Young's modulus: theory against experiment

### sphalerite ZnSe
| source | value | notes |
|---|---|---|
| PBE+U | 71.03 GPa | calculated |
| PBE0 | 76.8 GPa | calculated |
| SevenNet-l3i5 (machine-learned potential) | 55.82 GPa | calculated |
| DFT-PBEsol | 75.25 GPa | calculated |
| DFT (LDA) | 81.6 GPa | calculated |
| expt. | 69 GPa | - |
| expt. | 67 GPa | polycrystal, standard CVD |
| expt. | 71 GPa | 298 K, Irtran 4 |
| expt. | 70.3 GPa | polycrystal, CVD material |

### CaCu3Ti4O12 (Im-3)
| source | value | notes |
|---|---|---|
| DFT-HSE06 | 327 GPa | calculated |
| DFT-r2SCAN | 312 GPa | calculated |
| DFT-PBEsol | 291 GPa | calculated |
| r²SCAN+U | 314 GPa | calculated |
| expt. | 256 GPa | powder, instrumented indentation |

### A15 Nb3Sn (Pm-3n)
| source | value | notes |
|---|---|---|
| DFT-PBE | 85 GPa | calculated |
| DFT (LDA) | 109 GPa | calculated |
| DFT-r2SCAN | 88 GPa | calculated |
| DFT-PBEsol | 102 GPa | calculated |
| PBE0 | 22.7 GPa | calculated |
| expt. | 130 GPa | A15, polycrystal, 300 K, reacted layer, about 1-2 at.% Cu, slightly Sn-poor, vibrating reed |

### TmZn (Pm-3m)
| source | value | notes |
|---|---|---|
| PBE0 | 110 GPa | calculated |
| DFT-HSE06 | 105 GPa | calculated |
| DFT-r2SCAN | 104 GPa | calculated |
| DFT-PBE | 90.2 GPa | calculated |
| DFT (LDA) | 90.8 GPa | calculated |
| expt. | 97 GPa | single crystal, 300 K, Hill average of measured single-crystal elastic constants |

### Bi12GeO20 (I23)
| source | value | notes |
|---|---|---|
| DFT-HSE06 | 74.2 GPa | calculated |
| DFT-PBEsol | 85.6 GPa | calculated |
| DFT-r2SCAN | 84 GPa | calculated |
| DFT (LDA) | 96.1 GPa | calculated |
| PBE0 | 76.1 GPa | calculated |
| expt. | 82 GPa | - |

### α-SnS (Pnma)
| source | value | notes |
|---|---|---|
| vdW-DF2 | 26.42 GPa | calculated |
| DFT-r2SCAN | 44 GPa | calculated |
| rev-vdW-DF2 | 51.27 GPa | calculated |
| rVV10 | 45.03 GPa | calculated |
| DFT (LDA) | 67.2 GPa | calculated |
| expt. | 39.6 GPa | ultrasonic pulse echo |

### Ti2SnC MAX phase (P63/mmc)
| source | value | notes |
|---|---|---|
| PBE0 | 267 GPa | calculated |
| DFT (LDA) | 260 GPa | calculated |
| DFT-PBEsol | 248 GPa | calculated |
| optB88-vdW | 226 GPa | calculated |
| DFT-r2SCAN | 245 GPa | calculated |
| expt. | 207.4 GPa | - |

### LaPO4 (P21/c)
| source | value | notes |
|---|---|---|
| DFT-HSE06 | 135 GPa | calculated |
| HSE06+D3 | 149 GPa | calculated |
| DFT-r2SCAN | 139 GPa | calculated |
| DFT-PBEsol | 136 GPa | calculated |
| DFT-PBE | 121 GPa | calculated |
| expt. | 133 GPa | monazite |
| expt. | 151 GPa | polycrystal |
| expt. | 140 GPa | monazite |